Computed values

compound	space group	system	functional	remark	mean atomic volume [Å^3/atom]	lab value
PbCl2-type thorium disulphide	Pnma	-	PET-OMat (a learned potential that was trained on PBE), at its own relaxed structure and not DFT's	-	22.6	volume = 22.29 Å³/atom (diffraction)
γ-indium(II) selenide	R3m	-	HSE06	-	32.4	-
helvine (Be3Mn4Si3O12S)	-	-	HSEsol	-	12.1	volume = 12.14 Å³/atom (diffraction)
Ce3Pd3Bi4	I-43d	-	LDA	-	23.6	-
phenacite-type dilithium tungstate	-	-	PBE0	-	13.7	volume = 13.61 Å³/atom (diffraction)
BN (boron nitride)	F-43m	-	rVV10	-	6.0	volume = 5.91 Å³/atom (diffraction)
D03 triiron silicide	-	-	PBE0	-	12.2	volume = 11.34 Å³/atom (diffraction)
LaIr3	R-3m	-	MACE-MPA-0 (a learned potential that was trained on PBE), at its own relaxed structure and not DFT's	-	18.9	-
InSb2Se4Br	C2/m	-	rVV10	-	28.9	volume = 27.35 Å³/atom (293 K, diffraction)
AgBiP2Se6	R-3	-	vdW-DF-cx	-	24.9	volume = 25.30 Å³/atom (293 K, diffraction)
B19 TiPd	Pmma	-	OFR2	-	15.2	TiPd (Pm-3m): volume = 16.08 Å³/atom (diffraction)
Sb2O5	C2/c	-	PBE	-	12.1	volume = 11.37 Å³/atom (diffraction)
bütschliite K2Ca(CO3)2	-	-	MS2	-	13.8	volume = 13.76 Å³/atom (diffraction)
alpha-indium monochloride	P2_13	-	vdW-DF-cx	-	27.8	volume = 29.56 Å³/atom (diffraction)
antifluorite sodium monoxide	-	-	PBE	-	14.6	volume = 14.25 Å³/atom (diffraction)
EuCd2P2	P-3m1	-	revPBE	-	24.1	-
Cu3Mg(OH)6Cl2	P-3m1	-	HSE06+D3	-	10.5	volume = 10.88 Å³/atom (293 K, diffraction)
cyanospinel potassium mercuricyanide	-	-	revTPSS	-	25.1	volume = 23.61 Å³/atom (diffraction)
TiAu2	I4/mmm	-	OFR2	-	16.6	volume = 16.74 Å³/atom (diffraction)
CsCl-type thallium monochloride	-	after r2SCAN+rVV10 structural relaxation	AFQMC	in a supercell of 4 atoms, carried to the infinite crystal by the RPA	27.8	volume = 29.68 Å³/atom (diffraction)
Heusler Co2FeSi	-	-	vdW-DF3-opt2	-	10.9	-
B2 TiRu	-	-	revPBE+D3	-	13.9	volume = 14.47 Å³/atom (diffraction)
m-gallium monotelluride	-	-	r2SCAN	-	32.1	volume = 29.94 Å³/atom (diffraction)
L12 Mn3Ir	Pm-3m	-	PBE	-	12.5	-
CrB-type NbB	Cmcm	-	rVV10	-	11.6	volume = 11.39 Å³/atom (diffraction)
ErPdBi	F-43m	-	SCAN	-	23.8	-
CrB-type ZrPt	-	-	BEEF-vdW	-	19.5	ZrPt (Pm-3m): volume = 18.13 Å³/atom (diffraction)
cyanospinel potassium cadmium cyanide	-	-	rev-vdW-DF2	-	24.1	volume = 24.06 Å³/atom (diffraction)
gamma′-trinickel aluminide	Pm-3m	-	PBE	-	11.4	-
alpha-calcium silicon nitride	-	-	r2SCAN-L	-	12.0	volume = 12.11 Å³/atom (150 K, diffraction)
CrC6O6 (hexacarbonylchromium(0))	Pnma	-	HSE06	-	19.0	volume = 14.88 Å³/atom (11 K, diffraction)
rhombohedral titanous fluoride	-	-	r2SCAN+U	-	13.8	volume = 14.53 Å³/atom (diffraction)